When Ca3Pd2Sb3 in Cmcm is calculated with r²SCAN, the N(E_F) including spin-orbit coupling is 0.26 per eV per atom.

When MgRh₆SiP₃ in P6̄m2, hexagonal is calculated with r²SCAN, the principal EFG component V_zz at the Mg site is -0.02 ×10²¹ V/m², the principal EFG component V_zz at the Si site is 0.14 ×10²¹ V/m², the quadrupole asymmetry parameter for silicon is 0.00, the principal EFG component V_zz at the P site is -3.37 ×10²¹ V/m² and the quadrupole asymmetry parameter for phosphorus is 0.80.

We ran r²SCAN on BaPt3 in R-3m and found that its elastic stiffness C11 is 268 GPa, its elastic stiffness C12 is 82.6 GPa, its elastic stiffness C13 is 8.3 GPa, its elastic stiffness C33 is 133 GPa, its elastic stiffness C44 is 4.4 GPa and its elastic stiffness C14 is 3.4 GPa.

We ran r²SCAN+U on tetragonal perovskite potassium manganese trifluoride in I4/mcm, tetragonal and found that its largest on-site spin moment (sphere-integrated) is 4.24 Bohr magnetons, its average spin splitting within 1 eV below the valence band maximum is 0.001 eV, its mean spin splitting ⟨ΔE_s⟩ of the empty bands (lowest 1 eV) is 0.002 eV and its total energy of the lowest non-AM ordering minus that of the lowest AM ordering is 9.3 meV per magnetic atom. In experiments on KMnF3 (Pnma), the ordered moment is 4.8 μB (for Mn, give or take 0.2, at 10 K, by neutron diffraction, on a powder).

We ran r²SCAN on YMgRhSi2 in C2/m and found that its average net Bader charge per Y atom is 1.65 e, its average net Bader charge per Mg atom is 1.56 e, its average net Bader charge per Rh atom is -1.37 e and its average net Bader charge per Si atom is -0.92 e.

We ran r²SCAN+rVV10 shifted to the HSE06 gap on LiInPaCl₆ in P3̄1c, trigonal and found that its optical absorption edge at 1 μm⁻¹ (direct transitions only) is 4.63 eV, its calculated optical absorption onset relative to E_g is 1.28 eV, its optical absorption edge at 10 μm⁻¹ (direct transitions only) is 5.00 eV, its absorption coefficient at 589 nm from direct transitions is 0.00 per μm and its ideal PCE at 0.5 μm absorber thickness (direct transitions only) is 0.4 %.

When Ni4Si in I4/m is calculated with r²SCAN, the total magnetic moment per atom is 0.00 μ_B/atom.

We ran r²SCAN on NdAuSn in P6₃mc, hexagonal and found that its number of electrons in occupied 5d states per Nd atom is 2.2, its occupied Nd 5d band centre relative to E_F is -2.94 eV, its number of electrons in occupied 5d states per Au atom is 9.6, its occupied Au 5d band centre relative to E_F is -5.37 eV, its number of electrons in occupied 5s states per Sn atom is 1.4 and its occupied Sn 5s band centre relative to E_F is -8.06 eV.

When CsRb2PaS4 in C2/m is calculated with r²SCAN+rVV10, the splitting of the top two valence bands is 0.16 eV.

When barium germanate in C2/c, monoclinic is calculated with r²SCAN, the average net Bader charge per Ba atom is 1.64 e, the average net Bader charge per Ge atom is 2.42 e and the average net Bader charge per O atom is -1.35 e.

We ran r²SCAN+rVV10 shifted to the HSE06 gap on C12H8N2O5 in C2/c and found that its refractive index at 589 nm in a direction 29° from the a axis is 1.63, its refractive index for 589 nm light polarised parallel to the b-axis is 1.99 and its refractive index at 589 nm at 31° to the c axis is 2.41.

We ran r²SCAN on La3Au3Zn8 in Immm and found that its density of states at the Fermi level is 0.51 per eV per atom.